How well do first-principles methods describe Y10RuAl3 (P63/mmc)?

Volume
- calculated, r²SCAN: 27.48 Å³/atom
- lab: 27.28 Å³/atom (293 K, diffraction)